Calculated properties

GGA-PBEsol run on ZnBi2 in P-3m1, +5.4% shear strain between [1-100] and [0001] (remark: doubtful: the cells may differ in a second way, such as a distortion that only some of them made, so their differences needn't come from the stated change) finished: density of states within about 0.2 eV of the Fermi level = 0.450 states/eV per atom
r2SCAN+D4 run on sodium orthophosphate in I-42m, keeping the Ag3PO4 lattice finished: calculated smallest direct gap = 4.363 eV
rev-vdW-DF2 run on InAl3Se4 in P63mc finished: volume = 26 Å³ per atom
SCAN+rVV10 run on Mg3Be2Se2Te3 in R3m, (0001)-plane biaxial strain: +2% finished: calculated smallest direct gap = 1.958 eV
r²SCAN run on SnSi5C3Ge3 in P3m1 (remark: doubtful) finished: density of states within about 0.4 eV of the Fermi level = 0.205 states/eV per atom
GGA-PBEsol run on Sn3Hg3S2Te4 in P4mm finished: volume = 27 Å³ per atom
PET-OMAD-S+D3(BJ) (machine-learned potential) run on Cs2KYBr6 in Fm-3m, +1.2% biaxial strain in the (001) plane finished: volume = 38 Å³ per atom
r²SCAN run on BaGe4O9 in P321, +1.6% biaxial strain in the (11-20) plane, other dimensions held finished: mean in-plane stress, positive in tension = 3.539 GPa
r²SCAN run on ZnPb3S4 in P-43m finished: density = 5.462 g/cm³, mean distance to the nearest neighbour = 2.555 Å, lattice constant a = 6.282 Å, mean distance from the S site to its first shell of neighbours = 2.376 Å
r²SCAN run on dicalcium ruthenate in Cmce, at p = 16 GPa finished: lattice constant a = 12.28 Å, lattice constant b = 5.113 Å, lattice constant c = 5.115 Å, density = 5.070 g/cm³, mean distance to the nearest neighbour = 2.019 Å, shortest distance from O to its first shell of neighbours = 1.885 Å
PET-OMat-S (machine-learned potential) run on Co5RuMoW in C2 finished: volume = 12 Å³ per atom
PBE0 run on Sn3SiS4Se4 in P2/m, (100)-plane biaxial strain: +1.5% finished: calculated band gap = 2.0 eV
MACE-MPA-0 (machine-learned potential) run on Au2Ti in I4/mmm finished: volume = 17 Å³ per atom; vs experiment: volume 16.74 Å³/atom (diffraction)
MACE-MPA-0 (machine-learned potential) run on PdMoNb6 in Cmmm, at p = 6 GPa finished: volume = 17 Å³ per atom
PET-OMAD-S (machine-learned potential) run on wurtzite-stannite Cu2CdGeS4 in Pmn21, -0.8% uniaxial strain along [001] finished: volume = 19 Å³ per atom; vs experiment: unstrained Cu2CdGeS4 (Pmn21): volume 19.85 Å³/atom (diffraction)
GGA-PBEsol run on Al2Ni4TiSc in P-6m2 finished: density of states within about 0.2 eV of the Fermi level = 0.824 states/eV per atom, shear modulus (Hill average) = 52.79 GPa, Young's modulus (Hill average) = 141.5 GPa, elastic constant C11 = 240.6 GPa, elastic constant C12 = 112.0 GPa, elastic constant C13 = 102.0 GPa
GGA-PBEsol run on NiPt2Ta in I4/mmm (remark: without LO-TO splitting) finished: highest zone-center phonon = 199 cm⁻¹
r²SCAN run on NbCrO3 in R-3c finished: magnetic moment = 1.0 μB per atom
MACE-MPA-0 (machine-learned potential) run on Rh2La2SiGeN2 in Imma, at p = 5 GPa finished: volume = 16 Å³ per atom
HSE run on ZnAuY in Pnma finished: formation energy = -0.7 eV per atom
MACE-MPA-0 (machine-learned potential) run on HfNb2Pb3O9 in P-3m1 finished: formation energy = -2.3 eV per atom
LDA (VWN) run on CrMo2W2N5 in P3m1, ε_[0001] = +1.5%, uniaxial finished: density of states within about 0.2 eV of the Fermi level = 0.657 states/eV per atom
PET-OMat-S (machine-learned potential) run on RuMnGdSi2 in I-4m2 finished: formation energy = -0.7 eV per atom
LDA run on SnCdTlKSe4 in I222 finished: calculated smallest direct gap = 1.772 eV
MACE-MPA-0 (machine-learned potential) run on Pt3ZrGe4 in Pm (remark: without LO-TO splitting) finished: highest zone-center phonon = 218 cm⁻¹
N12 run on Bi2Mn2Ca in P-3m1 (remark: not the ground state; doubtful: it relaxed to a cell whose proportions differ from the given one's by over 8%) finished: magnetic moment = 1.2 μB per atom
MACE-MPA-0 (machine-learned potential) run on Ru2ScBa3O9 in P-3m1 finished: volume = 14 Å³ per atom
GGA-PBEsol run on Al2V3HfC2 in P3m1, keeping the HfV3In2C2 lattice finished: density of states within about 0.2 eV of the Fermi level = 0.606 states/eV per atom
SevenNet-l3i5 (machine-learned potential) run on ZrHfSi4C6 in Cm, (001)-plane biaxial strain: +1% finished: energy relative to the unstrained cell = 2.529 meV/atom, mean in-plane stress, positive in tension = 3.334 GPa
r²SCAN run on NiCoCaSi2 in I-4m2 (remark: doubtful: a missing or small moment may come from starting with too little spin, or none) finished: density of states within about 0.2 eV of the Fermi level = 0.689 states/eV per atom
HSE run on Sr2CuWO6 in C2/m finished: calculated band gap = 3.2 eV
r²SCAN run on InKRbSb in P-6m2 finished: density = 3.813 g/cm³, mean distance to the nearest neighbour = 3.494 Å, lattice constant a = 5.668 Å, lattice constant c = 11.31 Å, mean distance from the In site to its 3 nearest neighbours = 3.272 Å